Ir2MnTe6 (iridium manganese telluride) [C2/m, No. 12]; DFT-PBEsol; average volume per atom 23.2 Å^3/atom
LaIr4Ge6 (lanthanum iridium germanide) [I-42m, No. 121]; DFT-PBEsol; average volume per atom 17.9 Å^3/atom
Y6Rh2Al5InGe4 [Amm2]; PET-OMAD-S (machine-learned potential); average volume per atom 19.5 Å^3/atom
Al2In2BAs5 [Cm, No. 8]; DFT-PBEsol; average volume per atom 22.6 Å^3/atom
Ta3TiRu4Ni4Pt4 [Immm]; MACE-MPA-0 (machine-learned potential); average volume per atom 14.3 Å^3/atom
Zr5HfS2Se10 [P1, No. 1]; HSE06+D3; average volume per atom 25.5 Å^3/atom
CdS (cadmium sulfide) [P42/mnm, No. 136]; DFT-PBEsol; average volume per atom 26.0 Å^3/atom [experiment: CdS (F-43m): volume 24.81 Å³/atom (diffraction)]
intermetallic Ti4TlIn3Sn4 [Cm, No. 8]; DFT-PBEsol; average volume per atom 20.4 Å^3/atom